Simulation summary

[GGA-PBE] NbTa₂N₃ (P-62m): D(E) averaged from about 0.4 eV below to about 0.4 eV above EF = 0.077 states/eV per atom
[LDA] Fe₂PbOS₂ (Pmmn), same cell size and shape as BaFe₂OS₂: D(E) averaged from about 0.4 eV below to about 0.4 eV above EF = 0.902 states/eV per atom, electron spin polarization in an energy window around EF = -22.21 %, max. atomic spin moment ms = 2.918 μB
[GGA-PBE] Ti₄ZrHfN₆ (P3m1): D(E) averaged from about 0.4 eV below to about 0.4 eV above EF = 0.409 states/eV per atom
[WC] FeO (I-4m2): D(E) averaged from about 0.4 eV below to about 0.4 eV above EF = 1.104 states/eV per atom, max. atomic spin moment ms = 2.504 μB [expt.: FeO (Fm-3m): ordered moment = 4.03 μB (for Fe, for the composition Fe₀.₉₉O, at 8 K, by neutron diffraction, on a powder)]
[GGA-PBEsol] Ag₄Y₃ (R-3): D(E) averaged from about 0.4 eV below to about 0.4 eV above EF = 0.728 states/eV per atom
[r²SCAN] NbTaV₂Se₈ (C2/m): D(E) averaged from about 0.4 eV below to about 0.4 eV above EF = 0.727 states/eV per atom
[rev-vdW-DF2] W2Nb2SeTe7 (Pm): D(E) averaged from about 0.4 eV below to about 0.4 eV above EF = 0.407 states/eV per atom
[GGA-PBEsol] Al₂AsN (F-43m): D(E) averaged from about 0.4 eV below to about 0.4 eV above EF = 0.155 states/eV per atom